DFT results

| Crystal | Space group | Case | Functional | Result | measured |
|---|---|---|---|---|---|
| Pb2 S1 Se1 | No. 12 | - | PBEsol | heat of formation -0.5 eV per atom | - |
| C1 In2 S1 V1 | No. 187 | - | BLYP | calculated band gap 0.0 eV | - |
| RhGe | Pnma | +3.6% shear strain between [001] and [010] | PBEsol | electronic DOS in a window of about ±0.2 eV centered on the Fermi energy 0.479 states/eV per atom | - |
| delta-AuSn | P63/mmc | at 2 GPa | revTPSS | cell volume per atom 22 Å3/atom | AuSn (P63/mmc) at ambient pressure: volume = 22.35 Å³/atom (diffraction) |
| Ga2AlSb3 | Imm2 | +2% uniaxial strain along [100] | MACE-MPA-0 (machine-learned potential) | lowest zone-center optical phonon frequency (negative if imaginary) 61.19 cm-1 | - |
| Cu1 Ge3 Te4 | No. 65 | ε_[001] = +0.8%, uniaxial | LDA | electronic DOS in a window of about ±0.2 eV centered on the Fermi energy 0.384 states/eV per atom; strain energy per atom 0.374 meV/atom; stress along the uniaxial loading direction (positive for tension) 0.636 GPa | - |
| Cu1 Sb1 Te2 | No. 160 | - | PET-OMat-S (machine-learned potential) | cell volume per atom 32 Å3/atom | - |
| Au1 In4 | No. 12 | biaxially strained by +2% in the (100) plane, cell otherwise fixed | PBEsol | nearest-neighbor distance averaged over all atoms 2.957 angstrom; shortest Au–neighbor distance in the first coordination shell 2.815 angstrom; maximum first-shell Au–neighbour separation r_max 2.825 angstrom | - |